We ran DFT (PBEsol) on fcc Co and found that its elastic stiffness coefficient c12 is 196.3 GPa, its elastic stiffness coefficient c44 is 163.7 GPa and its maximum local spin moment is 1.585 Bohr magnetons. Experimentally, it has a C12 of 160 GPa (298 K) and a C44 of 92 GPa (298 K). Experimentally, Co (cubic close-packed (fcc), nanocrystalline, Fm-3m) has an ordered moment of 1.8 μB (film, 21.6 nm, for Co, 300 K, SQUID magnetometry).
When bcc Fe (Im3̄m) is calculated with DFT (PBE), the elastic stiffness coefficient c12 is 151.5 GPa, the elastic stiffness coefficient c44 is 111.4 GPa, the maximum local spin moment is 2.207 Bohr magnetons, the Hill-averaged Poisson ratio is 0.301, the isotropic aggregate VP is 6.197 km/s and the polycrystalline transverse sound velocity is 3.304 km/s. When it is measured, the C12 is 141 GPa (α, bcc, single crystal, 298 K), the C44 is 116 GPa (α (ferrite), single crystal), the ordered moment is 2.175 μB (α, for Fe, 300 K, spin moment), the Poisson's ratio is 0.293 (293 K, soft), the longitudinal speed of sound is 5950 m/s (298 K, electrolytic iron) and the transverse speed of sound is 3240 m/s (298 K, Armco iron).